We ran rVV10 on C12H12S4 [P2_1/c] (P = 2 GPa) (remark: doubtful: the cell isn't fully relaxed) and found that its atomic volume is 9.2 Å3/atom. Experimentally, C12H12S4 (P21/c) at ambient pressure has a volume of 10.66 Å³/atom (296 K, diffraction).
We ran SCAN+rVV10 on O8Si3Te [C2] (remark: doubtful: it includes the strain energy of another functional's geometry) and found that its heat of formation is -2.57 eV/atom.
When AlGaIn2O6 [Cm] is calculated with GGA-PBEsol, the heat of formation is -1.97 eV/atom.
When InGa2S3 [C2/m] is calculated with PET-OMAD-S+D3(BJ) (machine-learned potential) (remark: without LO-TO splitting), the highest optical phonon frequency at Γ is 358 cm^-1.
We ran GGA-PBEsol on Nb3Te4V2 [Cm] and found that its electronic density of states near the Fermi level (within about 0.2 eV) is 0.755 states/eV per atom.
When NbS3SeSn [P3m1] (lattice fixed to that of NbPtS3Se) is calculated with r²SCAN, the electronic density of states near the Fermi level (within about 0.2 eV) is 0.344 states/eV per atom.
When HfS4Se2Sn2 [P-3m1] is calculated with rev-vdW-DF2, the electron band mass is 0.42 m0.
We ran GGA-PBEsol on BrCsO3U [P2_1/m] (uniaxial strain ε = +2% along [010]) and found that its lowest Γ-point phonon frequency excluding acoustic modes (imaginary reported as negative) is 26.85 cm^-1, its average high-frequency dielectric constant is 3.800 and its directionally averaged long-wavelength refractive index is 1.949.